{"compound": "MgCdZn2Se4", "space_group": "R3m", "system": "on the lattice of MgCdZn2S4", "method": "optB88-vdW", "theoretical smallest direct gap [eV]": 1.258}
{"compound": "tetragonal In2SbBi", "space_group": "P-4m2", "method": "r2SCAN", "mean atomic volume [Å3/atom]": 36.9}
{"compound": "HgSnSTe", "space_group": "C2/m", "system": "on the lattice of PbSnSTe", "method": "HISS", "density of electronic states g(E) within roughly 0.2 eV on either side of the Fermi level [states/eV per atom]": 0.333}
{"compound": "orthorhombic Mg4SSeTe2", "space_group": "Amm2", "method": "PET-OMat-S (machine-learned potential)", "formation energy from the elements [eV/atom]": -1.07}
{"compound": "cubic AlCuAuZr", "space_group": "F-43m", "method": "HSE06", "remark": "without LO-TO splitting", "maximum zone-center phonon frequency (no LO-TO splitting) [cm⁻¹]": 228}
{"compound": "tetragonal Ga5SbAs4", "space_group": "I-4", "method": "MACE-MPA-0 (machine-learned potential)", "remark": "without LO-TO splitting", "maximum zone-center phonon frequency (no LO-TO splitting) [cm⁻¹]": 242}
{"compound": "tetragonal GaAg3Sr", "space_group": "I4mm", "method": "MS1", "density of electronic states g(E) within roughly 0.2 eV on either side of the Fermi level [states/eV per atom]": 0.440}
{"compound": "tetragonal MoNbTi3Ge3", "space_group": "P4mm", "method": "HSE06", "magnetic moment per atom [μ_B/atom]": 0.23}
{"compound": "zinc-blende aluminum arsenide", "space_group": "F-43m", "method": "PBEsol", "mean atomic volume [Å3/atom]": 22.9, "measured": "volume 22.67 Å³/atom (diffraction)"}
{"compound": "tetragonal Zn2OS", "space_group": "I-42d", "system": "-2.4% biaxial strain in the (100) plane", "method": "r2SCAN", "lattice constant c [Å]": 9.684, "D_calc [g/cm³]": 4.946, "mean NN distance [Å]": 2.068, "minimum first-shell distance around S [Å]": 2.302, "longest S bond length in the first coordination shell [Å]": 2.311, "lattice strain perpendicular to the (100) planes [%]": 3.211}
{"compound": "orthorhombic PdKRbBr4", "space_group": "Pmmm", "system": "at 6 GPa", "method": "PBEsol+DMFT", "largest screened d-shell local moment in the paramagnetic phase [μB]": 0.015, "largest instantaneous d-shell magnetic moment [μB]": 0.792}
{"compound": "monoclinic LiNaH4O2BrI", "space_group": "Pm", "method": "MACE-MPA-0 (machine-learned potential)", "largest normal-mode wavenumber at the simulation cell's Brillouin-zone center [cm⁻¹]": 3379}
{"compound": "r-boron nitride", "space_group": "R3m", "method": "rev-vdW-DF2", "lowest q = 0 optical phonon frequency ν_opt (minus sign if imaginary) [cm⁻¹]": 741.3}
{"compound": "tetragonal AuLa2O2", "space_group": "I4/mmm", "system": "on the lattice of Y2AuO2", "method": "r2SCAN", "density of electronic states g(E) within roughly 0.2 eV on either side of the Fermi level [states/eV per atom]": 0.305, "intraband plasma frequency ω_p (isotropic average) [eV]": 3.428, "in-plane Drude plasma frequency [eV]": 4.170, "Drude ħω_p (c-axis component) [eV]": 0.683, "(ρλ)_avg over directions [10⁻¹⁶ Ω m²]": 22.78, "resistivity–mean free path product in the basal plane [10⁻¹⁶ Ω m²]": 15.37}
{"compound": "rhombohedral Fe3Cd2Si", "space_group": "R-3m", "system": "+1.6% biaxial strain in the (0001) plane", "method": "HSE06", "magnetic moment per atom [μ_B/atom]": 1.42}
{"compound": "rock-salt barium telluride", "system": "+3% biaxial strain in the (110) plane", "method": "PBEsol", "mean atomic volume [Å3/atom]": 43.5, "measured": "unstrained BaTe (Fm-3m): volume 42.62 Å³/atom (diffraction)"}